Calculated properties

At the HSE06 hybrid DFT level, intermetallic TiWCoCu (Pmmm) (uniaxially strained by +2% along [001], zero transverse strain) shows an electronic density of states near the Fermi level (within about 0.2 eV) of 0.646 states/eV per atom and a mean Fermi velocity ⟨v_F⟩ of 4.626 10⁵ m/s.
In the lab, LaFeO3 (orthorhombic perovskite, Pnma) shows an ordered moment of 4.6 μB (for Fe). According to DFT (PBEsol), LaFeO₃ (lanthanum iron oxide) (Imma) has an electronic density of states near the Fermi level (within about 0.2 eV) of 0.549 states/eV per atom, a spin polarization ratio near the Fermi energy of -61.45 % and a maximum site-projected spin moment of 2.496 Bohr magnetons.
At the mBEEF level, WRuAl (P3112) (on the lattice of WCuAl) shows an electronic density of states near the Fermi level (within about 0.2 eV) of 0.664 states/eV per atom.
At the vdW-DF3-opt2 level, Al4Sb3As (R-3m) shows an electronic density of states near the Fermi level (within about 0.2 eV) of 0.435 states/eV per atom.
At the r²SCAN+rVV10 level, Sr2NiCuP2 (P-6m2) shows an electronic density of states near the Fermi level (within about 0.2 eV) of 0.358 states/eV per atom.
According to HSEsol+SOC, MoAs (molybdenum arsenide) (P-6m2) has an electronic density of states near the Fermi level (within about 0.2 eV) of 0.325 states/eV per atom and a mean Fermi velocity ⟨v_F⟩ of 7.077 10⁵ m/s.
According to DFT-LDA, Co3N (P6322) has an electronic density of states near the Fermi level (within about 0.2 eV) of 1.290 states/eV per atom, a spin polarization ratio near the Fermi energy of -32.80 % and a maximum site-projected spin moment of 0.663 Bohr magnetons.
According to DFT (PBEsol), Mo3RhAl4 (Cmmm) (on the lattice of Ru3RhAl4) has an electronic density of states near the Fermi level (within about 0.2 eV) of 0.678 states/eV per atom.